Calculated properties

[r2SCAN+U and HSE06] trigonal Sr3MnTi2O9 (P-3m1): electronic permittivity = 5.52, ionic permittivity = 70.0, refractive index = 2.35, birefringence = 0.001, reflectance below the gap = 0.162, electronic polarisability = 25.0 Å³ per formula unit
[r2SCAN] half-Heusler ZrIrAs (F-43m): electronic permittivity = 16.7, ionic permittivity = 5.67, refractive index = 4.08, birefringence = 0.000, reflectance below the gap = 0.368, electronic polarisability = 11.5 Å³ per formula unit
[HSE06] rhombohedral KCd(NO2)3 (R3): electronic permittivity = 2.56, refractive index = 1.60, birefringence = 0.004, reflectance below the gap = 0.053, electronic polarisability = 12.3 Å³ per formula unit
[r2SCAN+U and PBEsol+U] La5Mo4O16 (P1): electronic permittivity = 5.96, ionic permittivity = 21.3, refractive index = 2.44, birefringence = 0.150, reflectance below the gap = 0.175, electronic polarisability = 49.6 Å³ per formula unit
[r2SCAN] rhombohedral CsBiF6 (R-3): electronic permittivity = 2.22, ionic permittivity = 2.89, refractive index = 1.49, birefringence = 0.013, reflectance below the gap = 0.039, electronic polarisability = 10.4 Å³ per formula unit
[r2SCAN+U and HSE06] tetragonal FeMoO4Cl (P4/nmm): electronic permittivity = 3.89, ionic permittivity = 6.25, refractive index = 1.97, birefringence = 0.061, reflectance below the gap = 0.107, electronic polarisability = 13.9 Å³ per formula unit
[r2SCAN and HSE06] monoclinic CuSbBO5 (C2/c) (remark: has imaginary modes): electronic permittivity = 3.76, refractive index = 1.94, birefringence = 0.167, reflectance below the gap = 0.102, electronic polarisability = 9.54 Å³ per formula unit, highest polar longitudinal frequency = 1130 cm-1
[HSE06] Rb2MnF6 (Fm-3m): electronic permittivity = 2.12, refractive index = 1.46, birefringence = 0.000, reflectance below the gap = 0.034, electronic polarisability = 9.85 Å³ per formula unit [measured: Rb2MnF6 (hexagonal, K2MnF6 type, P63mc): refractive index = 1.5 (approximate, mean of weakly birefringent crystal)]
[PBEsol+U] rhombohedral Y3BiRu4O14 (R-3m): electronic permittivity = 8.63, ionic permittivity = 17.5, refractive index = 2.94, birefringence = 0.261, reflectance below the gap = 0.242, electronic polarisability = 44.9 Å³ per formula unit
[r2SCAN+U and HSE06] K3CoF6 (C2/m): electronic permittivity = 2.07, ionic permittivity = 5.06, refractive index = 1.44, birefringence = 0.008, reflectance below the gap = 0.032, electronic polarisability = 10.2 Å³ per formula unit
[r2SCAN] monoclinic Zn2Si2As3P (C2): electronic permittivity = 10.6, ionic permittivity = 1.67, refractive index = 3.25, birefringence = 0.031, reflectance below the gap = 0.281, electronic polarisability = 30.2 Å³ per formula unit
[r2SCAN and r2SCAN+rVV10] SiTe (Cm): electronic permittivity = 10.3, ionic permittivity = 2.15, refractive index = 3.21, birefringence = 0.796, reflectance below the gap = 0.276, electronic polarisability = 11.1 Å³ per formula unit
[HSE06] orthorhombic Rb2NaTiF6 (Immm): electronic permittivity = 2.11, refractive index = 1.45, birefringence = 0.004, reflectance below the gap = 0.034, electronic polarisability = 9.88 Å³ per formula unit
[r2SCAN and HSE06] orthorhombic CuInO(PO4) (Pnma): electronic permittivity = 3.30, ionic permittivity = 5.06, refractive index = 1.82, birefringence = 0.070, reflectance below the gap = 0.084, electronic polarisability = 9.83 Å³ per formula unit
[HSE06] Ca11(CN2)2N6 (P42/mnm): electronic permittivity = 4.65, refractive index = 2.16, birefringence = 0.113, reflectance below the gap = 0.134, electronic polarisability = 49.1 Å³ per formula unit
[HSE06] Sr2Cu(SeO3)2Cl2 (P21/c): electronic permittivity = 3.34, refractive index = 1.83, birefringence = 0.115, reflectance below the gap = 0.086, electronic polarisability = 22.2 Å³ per formula unit
[r2SCAN] Ba2As2O7 (P-1): electronic permittivity = 2.99, ionic permittivity = 6.23, refractive index = 1.73, birefringence = 0.037, reflectance below the gap = 0.071, electronic polarisability = 17.4 Å³ per formula unit
[HSE06] monoclinic RbCrV2O7 (P2/c): electronic permittivity = 4.11, refractive index = 2.03, birefringence = 0.273, reflectance below the gap = 0.115, electronic polarisability = 16.8 Å³ per formula unit
[r2SCAN+U and HSE06] tetragonal NiGaCrO4 (P4122): electronic permittivity = 4.28, ionic permittivity = 4.77, refractive index = 2.07, birefringence = 0.005, reflectance below the gap = 0.121, electronic polarisability = 8.82 Å³ per formula unit
[r2SCAN] trigonal BaGe4O9 (P321): electronic permittivity = 3.24, ionic permittivity = 7.28, refractive index = 1.80, birefringence = 0.021, reflectance below the gap = 0.082, electronic polarisability = 19.0 Å³ per formula unit [measured: refractive index = 1.783 (at 589 nm, along c, polarizing microscope)]
[r2SCAN] tetragonal CaTiO3 (I4/mcm) (remark: has imaginary modes): electronic permittivity = 5.65, refractive index = 2.38, birefringence = 0.010, reflectance below the gap = 0.166, electronic polarisability = 8.11 Å³ per formula unit, highest polar longitudinal frequency = 814 cm-1 [measured: CaTiO3 (Pnma): electronic permittivity = 6 (square of refractive index), refractive index = 2.35 (average over directions); CaTiO3 (perovskite, Pnma): size of the birefringence = 0.017 (at 589 nm)]
[HSE06] hexagonal BaZn(CO3)F2 (P63/m): electronic permittivity = 2.69, refractive index = 1.64, birefringence = 0.099, reflectance below the gap = 0.059, electronic polarisability = 8.62 Å³ per formula unit
[HSE06] Ba2YBiO6 (C2/m): electronic permittivity = 4.11, refractive index = 2.03, birefringence = 0.014, reflectance below the gap = 0.115, electronic polarisability = 19.3 Å³ per formula unit
[r2SCAN] monoclinic Ca(NH2)2 (P21/c): electronic permittivity = 2.83, ionic permittivity = 5.21, refractive index = 1.68, birefringence = 0.023, reflectance below the gap = 0.065, electronic polarisability = 6.08 Å³ per formula unit
[r2SCAN and r2SCAN+rVV10] tetragonal Ba2Ca2As2O (I4/mmm): electronic permittivity = 7.45, ionic permittivity = 12.9, refractive index = 2.73, birefringence = 0.260, reflectance below the gap = 0.215, electronic polarisability = 30.3 Å³ per formula unit
[HSE06] monoclinic Mg2Cd2Te3Se (C2): electronic permittivity = 5.71, refractive index = 2.39, birefringence = 0.005, reflectance below the gap = 0.168, electronic polarisability = 37.5 Å³ per formula unit
[HSE06] Ag2IF·H2O (P21): electronic permittivity = 4.21, refractive index = 2.05, birefringence = 0.345, reflectance below the gap = 0.119, electronic polarisability = 13.5 Å³ per formula unit
[r2SCAN] orthorhombic Ba2In2O5 (Pmm2): electronic permittivity = 4.39, ionic permittivity = 12.0, refractive index = 2.10, birefringence = 0.130, reflectance below the gap = 0.125, electronic polarisability = 19.1 Å³ per formula unit
[HSE06] monoclinic Al9Si2O16(BO3) (Cm): electronic permittivity = 2.64, refractive index = 1.63, birefringence = 0.027, reflectance below the gap = 0.057, electronic polarisability = 27.6 Å³ per formula unit
[HSE06] orthorhombic BaLaCuSe3 (Pnma): electronic permittivity = 6.21, refractive index = 2.49, birefringence = 0.150, reflectance below the gap = 0.183, electronic polarisability = 25.1 Å³ per formula unit
[HSE06] tetragonal K2PtCl4 (P4/mmm): electronic permittivity = 2.67, refractive index = 1.63, birefringence = 0.120, reflectance below the gap = 0.058, electronic polarisability = 16.7 Å³ per formula unit [measured: refractive index = 1.557 (at 589 nm, along c)]
[HSE06] monoclinic ScGa2AlO6 (C2/c): electronic permittivity = 3.47, refractive index = 1.86, birefringence = 0.047, reflectance below the gap = 0.091, electronic polarisability = 11.6 Å³ per formula unit